DFT results

Calculations on K4Pb2S2TeSe [Pm] with GW (G0W0 from HSE06) yield a calculated bandgap energy of 2.3 eV.

Calculations on Mg2Hg2SSeTe2 [Cmm2] with PET-OMAD-S (machine-learned potential) yield a volume per atom of 30 Å³ per atom.

In experiments on La2O2S (P-3m1), the formation enthalpy is -1724 kJ/mol (powder, average of compiled experimental values). Calculations on lanthanum oxysulfide [Pnnm] with DFT (PBEsol) yield a ΔHf of -3.1 eV per atom.

With HSE06 hybrid DFT, we obtain for Ir3In2Al [P4/mmm] (+2.4% biaxial strain in the (001) plane) a calculated bandgap energy of 0.0 eV.

Calculations on Mn3ReGa4Si4 [I4mm] with SOGGA11 yield a volume per atom of 13 Å³ per atom.

With r2SCAN meta-GGA, we obtain for MgRuCuSn [F-43m] a volume per atom of 16 Å³ per atom.

Calculations on ScIn3S6 [R3] with r2SCAN meta-GGA yield a lowest Γ-point phonon frequency excluding acoustic modes (imaginary reported as negative) of 71.78 cm⁻¹, an average electronic part of the relative permittivity of 7.749, a directionally averaged long-wavelength refractive index of 2.784 and a signed birefringence (nε − nω) of -0.021.

With DFT (PBEsol), we obtain for LaIrGe3 [I4mm] (remark: without LO-TO splitting) a maximum zone-center phonon frequency (no LO-TO splitting) of 260 cm⁻¹.